Q: What does r2SCAN+D3(BJ) give for ordered In0.5Al0.5P0.5Sb0.5 (No. 160) (-2% (0001) biaxial strain)?
A: The V/N is 26.3 Å^3/atom.

Task: estimate the DFT-PBEsol result for molybdenum mononitride (MoN) (No. 194) (+2% (0001) biaxial strain).
Answer: V/N 10.1 Å^3/atom
Experiment gives unstrained MoN (P63mc) a volume of 10.01 Å³/atom (diffraction).

Task: estimate the DFT-PBEsol result for BCCo2Fe2 (No. 6).
Answer: V/N 9.2 Å^3/atom

Q: What does WC give for AlCCrTi (No. 164)?
A: The V/N is 12.3 Å^3/atom.

Q: What does LAK give for CoFe3 (No. 221) (remark: doubtful)?
A: The V/N is 10.4 Å^3/atom.

Q: What does DFT-PBEsol give for gamma-lithium beryllium silicate (-0.5% (001) biaxial strain)?
A: The V/N is 9.0 Å^3/atom.
As measured, unstrained Li2BeSiO4 (Pc) has a volume of 8.88 Å³/atom (diffraction).

Task: estimate the DFT-PBEsol result for CN4Nb4SiTa4 (No. 21) (-1.5% (001) biaxial strain).
Answer: V/N 12.6 Å^3/atom

Q: What does DFT-PBE give for IrLaSi3 (No. 107)?
A: The V/N is 18.4 Å^3/atom.
In experiments on it, the volume is 17.99 Å³/atom (diffraction).

Q: What does r2SCAN+rVV10 give for titanium disulfide (TiS2) (No. 164)?
A: The V/N is 19.3 Å^3/atom.
When TiS2 (P-3m1) is measured, the volume is 19.14 Å³/atom (diffraction).

Task: estimate the DFT-PBEsol result for Sn4S7Se (R3m) (+1.2% biaxial strain in the (0001) plane).
Answer: V/N 24.0 Å^3/atom

Q: What does PET-MAD-S 1.6 (machine-learned potential) give for ordered PtGe0.375Si0.625 (No. 6) (-0.5% (001) biaxial strain)?
A: The V/N is 15.6 Å^3/atom.

Task: estimate the DFT (LDA) result for B3Ru2 (No. 194) (-0.5% (0001) biaxial strain).
Answer: V/N 9.1 Å^3/atom
As measured, unstrained B3Ru2 (P63/mmc) has a volume of 9.36 Å³/atom (diffraction).